## Os-In compound OsIn3 (P42/mnm)
HSE06 results
θD^el: 297.6 K

## TiCoAl2 (P4/mmm)
PBEsol results
θD^el: 593.2 K

## KIrS2 (P-3m1)
HISS results
θD^el: 337.9 K

## BaPd2Ga (Pmmn)
PBEsol results
θD^el: 191.5 K

## Cd2HfZrN4 (P2/m), on the lattice of Mg2HfZrN4
HSE06 results
θD^el: 527.8 K

## strontium antimonide (SrSb4) (P21/c)
r2SCAN results
θD^el: 135.7 K

## Pt-Pd-Cu compound PtPd2Cu (P4/mmm)
LDA results
θD^el: 311.6 K

## SrInAlS4 (P4/nbm)
PBEsol results
θD^el: 273.4 K

## Pd-Au compound PdAu4 (Immm)
PBEsol results
θD^el: 167.3 K

## Mg-Mn-Co compound MgMnCo2 (R-3m), same cell size and shape as MgMnRh2
PBEsol results
remark: doubtful
θD^el: 372.2 K

## titanium palladium sulfide (TiPdS2) (P-6m2)
PBEsol results
θD^el: 338.4 K

## ScHfAu4Si2 (Amm2)
PBEsol results
θD^el: 247.5 K

## calcium scandium sulfide (CaScS2) (R-3m)
r2SCAN results
θD^el: 520.7 K

## Ru-Ni-Co-Cu compound Ru2Ni4CoCu (C222)
PBEsol results
θD^el: 494.9 K

## Nb-W compound NbW5 (C2/m)
r2SCAN results
θD^el: 372.4 K

## Ru-Cu-Al compound Ru2CuAl (P4/mmm)
PBEsol results
θD^el: 484.4 K

## Zr-Cd-Al compound ZrCdAl2 (P4/mmm)
HSE06 results
θD^el: 434.6 K

## AuSbO2 (C2/m)
SevenNet-l3i5 (machine-learned potential) results
θD^el: 177.7 K

## Ta-Ag-Ga compound TaAgGa2 (P4/mmm), same cell size and shape as TaCuGa2
PBEsol results
θD^el: 364.3 K

## Zr2In2Se3S3 (Pm)
r2SCAN results
θD^el: 216.8 K

## CdCaPH (R-3m)
PBEsol results
θD^el: 379.5 K

## cobalt ruthenium arsenide (CoRuAs) (F-43m)
PBEsol results
θD^el: 324.9 K

## SnSi8C (R3m)
PBEsol results
θD^el: 466.2 K

## titanium zirconium carbide (TiZr2C2) (Immm)
HSE06 results
θD^el: 591.9 K

## Al2SSeTe (Cm)
PBEsol results
θD^el: 243.0 K
hole effective mass (harmonic mean over directions): 0.676 m₀

## thallium manganese tin telluride (Tl2MnSnTe4) (I-42m)
r2SCAN results
θD^el: 139.6 K

## Sn2Cd3Se2Te3 (C2/m)
PBEsol results
θD^el: 199.7 K

## BaZnPbGa2 (Imm2)
PBEsol results
θD^el: 206.1 K

## hafnium zirconium nickel germanide (HfZr2Ni4Ge4) (Immm)
PBEsol results
θD^el: 436.6 K

## strontium silver arsenide (SrAgAs) (Immm)
PBEsol results
θD^el: 255.7 K
experiment: SrAgAs (P63/mmc): Debye temperature 220 K (single crystal, calorimetric, low-temperature Cp/T fit with T^3 and T^5 terms)

## bct elemental tin (I4/mmm)
PBEsol results
θD^el: 155.6 K
experiment: Sn (phase not stated): Debye temperature 195 K (0 K, calorimetric, low-temperature limit)

## Cu3LiNaKP2 (R3m)
PBEsol results
θD^el: 303.7 K